Computed values

compound & space group & system & functional & remark & result & experimental value \\
\hline
ilmenite cobalt titanium trioxide & - & - & LAK & in its own antiferromagnetic order & magnetic moment per atom 0.00 Bohr magnetons per atom & - \\
Ba$_{3}$P$_{3}$O$_{10}$Cl & Pca2$_{1}$ & r2SCAN-optimized structure & HSE06 & - & calculated band-gap energy 7.03 eV & - \\
B1 magnesium monoxide & - & - & r2SCAN+D3 & - & bulk modulus B 172 GPa & bulk modulus = 163 GPa (300 K, adiabatic) \\
half-Heusler YNiSb & - & - & HSE06 & - & a-axis lattice constant 6.317 Å & a = 6.312 Å (diffraction) \\
T′-Nd2CuO4 & I4/mmm & - & HSEsol & the highest of several in any direction & LO phonon frequency at Γ 627 cm^-1 & - \\
LiNb3O8 & P21/c & - & BLYP & - & total (electronic + ionic) dielectric constant 40.1 & static permittivity = 34 (ceramic, at microwave frequency) \\
β-tungsten oxide (W$_{10}$O$_{29}$) & - & - & BLYP & - & spin moment at the W site 0.00 Bohr magnetons & - \\
PrLuSe$_{3}$ & Cmcm & lattice parameters and atomic positions from r2SCAN+rVV10 & DD-RSH-CAM & 4f levels left out & calculated band-gap energy 1.23 eV & band gap = 1.56 eV (powder, diffuse reflectance) \\
RbSn$_{2}$Br$_{5}$ & I4/mcm & - & HSEsol & - & a-axis lattice constant 8.277 Å; unit cell dimension c 14.918 Å & a = 8.433, c = 14.735 Å (tetragonal, (NH4)Pb2Br5 type, 295 K, neutron powder diffraction) \\
Cs$_{3}$Bi$_{2}$I$_{6}$Cl$_{3}$ & P$\bar{3}$m1 & lattice parameters and atomic positions from r2SCAN+rVV10 & G₀W₀@r2SCAN, plus r2SCAN's shift by spin-orbit coupling & - & calculated band-gap energy 2.75 eV & band gap = 2.07 eV \\
cobalt monophosphide & Pnma & - & r2SCAN0 & in its own antiferromagnetic order & magnetic moment per atom 0.00 Bohr magnetons per atom & - \\
Ca2AlTaO6 & P21/c & - & PBEsol & - & V/N 11.0 Å3/atom & - \\
EuF2 & Fm-3m & - & r2SCAN+rVV10 & - & bulk modulus B 81 GPa & bulk modulus = 64.4 GPa (fluorite, 300 K, adiabatic, ultrasonic pulse) \\
YbP & Fm-3m & - & vdW-DF-cx & - & second-order elastic constant C$_{33}$ 189 GPa; second-order elastic constant C$_{44}$ 25.5 GPa; second-order elastic constant C$_{66}$ 25.5 GPa & C44 = 62 GPa (NaCl structure, single crystal, Brillouin scattering) \\
strontium dioxide & I4/mmm & - & HSEsol & - & calculated lowest direct bandgap 4.34 eV & - \\
Mn$_{5}$Si$_{3}$O$_{12}$ garnet & - & - & r2SCAN0 & - & heat of formation -2.57 eV per atom & - \\
tetragonal zircon bismuth vanadium tetraoxide & - & - & PBE+U, Reuss's bound, as under hydrostatic pressure & - & bulk modulus B 103 GPa & BiVO4 (C2/c): bulk modulus = 150 GPa \\
zinc-blende gallium(III) antimonide & F$\bar{4}$3m & lattice parameters and atomic positions from r2SCAN+rVV10 & DD-r2SCANH with spin-orbit coupling & - & calculated lowest direct bandgap 0.57 eV & band gap = 0.68 eV (zinc-blende, direct) \\
inyoite (CaB$_{3}$O$_{3}$(OH)$_{5}$·4H$_{2}$O) & - & - & HSEsol & - & heat of formation -1.69 eV per atom & - \\
rock-salt LiBr & Fm-3m & - & r2SCAN+D4 & - & G (polycrystalline average) 19.5 GPa; E$_{iso}$ 47.7 GPa; polycrystalline Poisson's ratio ν 0.225; second-order elastic constant C$_{11}$ 50.9 GPa; second-order elastic constant C$_{12}$ 17.9 GPa; second-order elastic constant C$_{13}$ 17.9 GPa & shear modulus = 14.7 GPa (rock salt, 300 K, Hill average of single-crystal elastic constants, ultrasonic pulse), Young's modulus = 37.67 GPa (NaCl structure, polycrystal, 298 K, Voigt-Reuss-Hill average of single-crystal constants, from single-crystal elastic constants), Poisson's ratio = 0.267 (single crystal, 300 K), C11 = 39.37 GPa (NaCl structure, single crystal, 298 K, adiabatic, ultrasonic), C12 = 18.8 GPa (rock salt, single crystal) \\
xenotime erbium(III) phosphate & - & - & vdW-DF3-opt2 & 4f levels left out & calculated band-gap energy 6.02 eV & - \\
chromous orthosilicate & Fddd & - & PBE & - & V/N 11.3 Å3/atom & volume = 10.89 Å³/atom (diffraction) \\
tetragonal tungsten silicide & I4/mmm & - & r2SCAN & - & V/N 13.4 Å3/atom & volume = 13.48 Å³/atom (diffraction) \\
terbium tetraboride & P4/mbm & - & HSE06 & - & a-axis lattice constant 7.092 Å; unit cell dimension c 4.018 Å & a = 7.122, c = 4.032 Å (UB4 type) \\
indium trihydroxide & R$\bar{3}$ & - & PBE0 & - & calculated lowest direct bandgap 5.50 eV & In(OH)3 (Im-3): band gap = 5.15 eV \\
neodymium ferrite & Pnma & - & PBE+D3 & in its own antiferromagnetic order; 4f moments left out & magnetic moment per atom 0.00 Bohr magnetons per atom & - \\
cubic perovskite caesium tin chloride & - & - & vdW-DF-cx & - & heat of formation -1.60 eV per atom & - \\
witherite (BaCO3) & Pnma & on the r2SCAN structure & diffusion Monte Carlo & - & cohesive energy per atom 5.97 eV per atom & - \\
cubic Laves phase TaCo$_{2}$ & - & - & MS2 & - & V/N 12.6 Å3/atom & volume = 12.59 Å³/atom (diffraction) \\
NaCl-type neodymium(III) nitride & - & - & vdW-DF2 & - & a-axis lattice constant 5.265 Å & a = 5.151 Å (NaCl type) \\
hexagonal rhenium diboride & P6$_{3}$/mmc & - & MS2 & - & G (polycrystalline average) 292 GPa; E$_{iso}$ 690 GPa; polycrystalline Poisson's ratio ν 0.182; second-order elastic constant C$_{11}$ 685 GPa; second-order elastic constant C$_{12}$ 173 GPa; second-order elastic constant C$_{13}$ 127 GPa & shear modulus = 276 GPa (polycrystal, 300 K, resonant ultrasound spectroscopy), Young's modulus = 661 GPa (hexagonal ReB2 type, 295 K, resonant ultrasound spectroscopy), Poisson's ratio = 0.163 (polycrystal, 300 K, resonant ultrasound spectroscopy), C11 = 674 GPa (hexagonal ReB2 type, 295 K, resonant ultrasound spectroscopy), C12 = 192 GPa (hexagonal ReB2 type, 295 K, resonant ultrasound spectroscopy), C13 = 185 GPa (295 K, resonant ultrasound spectroscopy) \\
matlockite-type barium chlorofluoride & P4/nmm & - & optB86b-vdW & - & heat of formation -3.52 eV per atom & - \\